First-principles data

Calculations on alpha-Sr3(PO4)2 in R-3m with DFT-r2SCAN yield a bulk modulus of 96 GPa. In the lab, it shows a bulk modulus of 89.5 GPa (powder, room-temperature synchrotron XRD in multianvil press to 20 GPa).